Calculations on MgAg2Sn [P4/mmm] with DFT (PBEsol) yield a volume of 18.9 Å³/atom.

With PET-OMat-S (machine-learned potential), we obtain for InAl3Sb4 [Cm] (remark: without LO-TO splitting) a highest zone-center phonon of 303 cm-1.

Calculations on cuprous cyanide [R3m] with DFT (LDA) (remark: doubtful: it relaxed to a cell whose proportions differ from the given one's by over 8%; without LO-TO splitting) yield a highest zone-center phonon of 2167 cm-1.

Calculations on Sc3ZnAl2 [P4/mmm] (-1.5% biaxial strain in the (110) plane) with DFT (r2SCAN) (remark: without LO-TO splitting) yield a highest zone-center phonon of 303 cm-1.

With DFT (r2SCAN), we obtain for Mg5HgS2Te4 [P3m1] a calculated band gap of 1.21 eV.

With DFT (r2SCAN), we obtain for Sr2LaNbO6 [C2/m] a hole mass (harmonic mean over directions) of 3.194 m_e.

Calculations on K2Sr2AsP [P-4m2] with WC (remark: doubtful) yield a hole mass (harmonic mean over directions) of 1.275 m_e.

With PET-OMAD-S (machine-learned potential), we obtain for BaSr3In4N4 [I4mm] a transverse speed of sound in a polycrystal of 2.417 km/s and an elastic Debye temperature of 289.3 K.

Calculations on β-barium hexafluorozirconate (+3% biaxial strain in the (001) plane) with GW (G0W0 from HSE06) yield a calculated band gap of 10.91 eV.

With hybrid DFT (HSE06), we obtain for CuAgCoBr4 [I-4] (+3% uniaxial strain along [110]) a largest spin moment on one atom of 2.658 μB.

Calculations on Zr2S [P63/mmc] (+1.5% uniaxial strain along [0001], other dimensions held) with r2SCAN+SOC yield a density of states within about 0.2 eV of the Fermi level of 0.426 states/eV per atom, an energy relative to the unstrained cell of 3.813 meV/atom and a uniaxial stress, positive in tension of 3.844 GPa.

When CeScSi (I4/mmm) is measured, a = 4.3, c = 15.8 Å (single crystal, single-crystal X-ray photographs). Calculations on CeScSi [I4/mmm] with DFT (PBEsol) yield a lattice constant a of 4.175 Å, a lattice constant c of 15.58 Å, a density of 5.213 g/cm³, a mean distance to the nearest neighbour of 2.915 Å, a shortest distance from Si to its first shell of neighbours of 2.836 Å and a longest distance from Si to its first shell of neighbours of 3.080 Å.